When TiAl5 (space group Cmmm) is calculated with PET-OMAD-S (machine-learned potential), the formation energy is -0.2 eV/atom.
When the V8N(1 0 0) surface (space group P4_2/mnm) (4.3 Å thick film) is calculated with r2SCAN meta-GGA, the density of states within about 0.2 eV of the Fermi level is 1.504 states/eV per atom.
When a (001) thin film of ScTiSi (with a thickness of about 7 Å, orientation given in the ordered crystal's own axes) is calculated with HSE06 hybrid DFT, the density of states within about 0.2 eV of the Fermi level is 0.347 states/eV per atom.
When VPd7 (space group I4/mmm) is calculated with SevenNet-l3i5 (machine-learned potential), the formation energy is -0.2 eV/atom.
When the Mg6AgAl(1 0 0) surface (space group I4/mmm) (11.2 Å thick film) is calculated with DFT (PBEsol), the calculated band gap is 0.0 eV.
When Zr4Cu4AlGa3 (space group P-43m) is calculated with MACE-MPA-0 (machine-learned potential), the Poisson's ratio (Hill average) is 0.291, the longitudinal speed of sound in a polycrystal is 4.915 km/s, the transverse speed of sound in a polycrystal is 2.670 km/s and the elastic Debye temperature is 337.2 K.
Experiment gives SrFe2OSe2 (Pmmn) an ordered moment of 3.46 μB (for Fe, 10 K, neutron powder diffraction). When SrFe2OSe2 (space group Pmmn) is calculated with OFR2 (remark: not the ground state), the largest spin moment on one atom is 3.394 μB.
When the Fe4RhPd4(1 1 0) surface (space group I4/mmm) (11.2 Å thick film) is calculated with BLYP, the density of states within about 0.2 eV of the Fermi level is 1.106 states/eV per atom, the spin polarisation near the Fermi level is -65.40 % and the largest spin moment on one atom is 3.177 μB.
We ran HSE06 hybrid DFT on the Sc2NiAl(1 1 0) surface (space group P4/mmm) (6.8 Å thick film) and found that its density of states within about 0.2 eV of the Fermi level is 0.559 states/eV per atom.
We ran mBEEF on substitutional Cl on the O site (Cl_O) in Na2LaO6I (space group R-3) (1/18 substitution) (remark: doubtful: it includes the strain energy of another functional's geometry) and found that its substitution energy is 1.5 eV.
When a neutral Hg antisite on the Pd site (Hg_Pd) (next to 6 Hg and 3 La) in LaPdHg (space group P31m) (27-atom simulation cell, with respect to the elemental phases) is calculated with mBEEF (remark: doubtful: it includes the strain energy of another functional's geometry), the formation energy is 0.6 eV.
When a neutral Pt vacancy defect (Vac_Pt) (next to 3 Se and 3 Te) in PtSeTe (space group P-3m1) (36-atom simulation cell, with respect to the elemental phases) is calculated with HSE06+D3(BJ) (remark: doubtful: it includes the strain energy of another functional's geometry), the formation energy is 2.9 eV.
When bulk Ni2Si (Pnma) is measured, the band gap is 0 eV (metallic, no gap). When the (010) surface of Ni2Si (space group Pmmn) (9.4 Å film) is calculated with HSEsol, the calculated band gap is 0.0 eV.
We ran DFT (PBEsol) on substitutional Ta on the Nb site (Ta_Nb) in NbVMo6 (space group P4/mmm) (1/4 substitution) and found that its density of states within about 0.4 eV of the Fermi level is 0.546 states/eV per atom.
We ran r2SCAN meta-GGA on substitutional Ge on the Ga site (Ge_Ga) (4-fold site) in BaGa4 (space group I4/mmm) (1/20 substitution) and found that its density of states within about 0.4 eV of the Fermi level is 0.248 states/eV per atom.
When a neutral As-on-P antisite in Rb2AsP2 (space group Fmmm) (50-atom cell, from the pure elements) is calculated with r2SCAN meta-GGA, the formation energy is 0.0 eV.
When InGa3P2As2 (space group P-4m2) is calculated with HSE06 hybrid DFT, the calculated widest gap near the Fermi level is 1.483 eV and the calculated gap between filled and empty levels is 1.483 eV.
We ran r2SCAN meta-GGA on Na substituting for V in zircon-type LuVO4 (space group I41/amd) (1 in 6) and found that its substitution energy is 13.2 eV.
When a neutral Ta-on-V antisite in VTaO4 (space group C2/m) (36-atom cell) is calculated with DFT (PBEsol) (remark: doubtful: it relaxed to a cell whose proportions differ from the given one's by over 8%), the calculated gap between filled and empty levels is 0.000 eV.
We ran HSE06 hybrid DFT on a neutral Ni antisite on the Ti site (Ni_Ti) in Ti2Ni (space group I4/mcm) (cell size N_atoms = 24) and found that its density of states within about 0.4 eV of the Fermi level is 0.840 states/eV per atom.
When Hg3Zn2Te5 (space group R3m) is calculated with DFT (PBEsol), the elastic constant C44 is 15.17 GPa, the Poisson's ratio (Hill average) is 0.333, the longitudinal speed of sound in a polycrystal is 3.051 km/s, the transverse speed of sound in a polycrystal is 1.528 km/s and the elastic Debye temperature is 161.0 K.
When substitutional I on the Te site (I_Te) (site 1 of 4) in HfZr2Se2Te4 (space group P1) (1/16 substitution) is calculated with HSE06+D3(BJ), the density of states within about 0.4 eV of the Fermi level is 0.227 states/eV per atom.
We ran HSE06 hybrid DFT on MnCoFe6Pt2Ni6 (space group Cm) and found that its density of states within about 0.4 eV of the Fermi level is 0.347 states/eV per atom, its spin polarisation near the Fermi level is -44.23 % and its largest spin moment on one atom is 3.876 μB.
We ran r2SCAN meta-GGA on Ba2SrMg3O6 (space group C2) (remark: doubtful) and found that its hole mass (harmonic mean over directions) is 3.328 m_e.